DFT results

1. PtCo4Al7 [Pmmm]: PBEsol (remark: doubtful: it includes the strain energy of another functional's geometry) formation energy per atom -0.4 eV/atom
2. CoZnO2 [P3m1], without spin polarization: r2SCAN cell volume per atom 11 A^3/atom
3. 2H-WSe2 [P6_3/mmc], uniaxial strain ∥ [1-100]: +2%, transverse dimensions constant: PBE+D3(BJ) mean distance to the closest neighbouring atom 2.538 Å, distance from selenium to the closest atom in its first coordination shell 2.538 Å, distance from Se to its farthest first-shell neighbor 2.551 Å
4. Co3Pt3Al2 [Fmmm], spins ferromagnetic: LDA total magnetic moment per atom 0.5 μ_B/atom
5. Al2SiO5 [Cmcm]: PBE (remark: doubtful: it includes the strain energy of another functional's geometry) formation energy per atom -2.8 eV/atom; vs observed: Al2SiO5 (sillimanite, Pnma): formation enthalpy = -2586.7 kJ/mol (298 K)
6. Zr2HfN3 [P-3m1]: revPBE density of electronic states g(E) within roughly 0.2 eV on either side of the Fermi level 0.302 states/eV per atom
7. half-Heusler ScPtSb: MACE-MPA-0 (machine-learned potential) polycrystalline P-wave velocity 4.414 km/s, vt (polycrystal) 2.323 km/s, elastic Debye temperature θD 277.7 K
8. LaSc2S4I [P4/mmm], uniaxial strain ε = -2% along [100]: PBEsol strain-induced change in total energy 1.806 meV per atom, stress along the uniaxial loading direction (positive for tension) -0.916 GPa
9. In6P5As [C222], (001)-plane biaxial strain: -1.2%: GFN1-xTB (tight binding) cell volume per atom 27 A^3/atom
10. LiCuCl2 [R-3m], at 12 GPa: r2SCAN relative change in volume ΔV/V0 -15.71 %
11. delta′-NbN: PET-OMAD-S (machine-learned potential) bulk modulus B 303 GPa; vs observed: NbN (hexagonal epsilon-NbN, P63/mmc): bulk modulus = 373.3 GPa (ceramic, 300 K, ultrasonic interferometry)
12. AgInI4 [P-3m1]: PBE+D3(BJ) formation energy per atom -0.6 eV/atom
13. Co2PtPd [Cmmm], ferromagnetic (100) sheets with alternating magnetization: PBE total magnetic moment per atom 0.0 μ_B/atom
14. ordered GeS0.25Se0.75 [Pm]: GW (G0W0 from PBEsol) calculated lowest direct band-gap energy E_dir 1.295 eV
15. WN [P6_3mc]: MACE-MPA-0 (machine-learned potential) formation energy per atom -0.2 eV/atom; vs observed: WN (δ, WC-type, P-6m2): formation enthalpy = -24.5 kJ/mol (298 K)
16. PdNi3Ge2Si2 [Pm], at 2.5 GPa: PBEsol distance from Pd to its farthest first-shell neighbor 2.889 Å, relative change in volume ΔV/V0 -1.397 %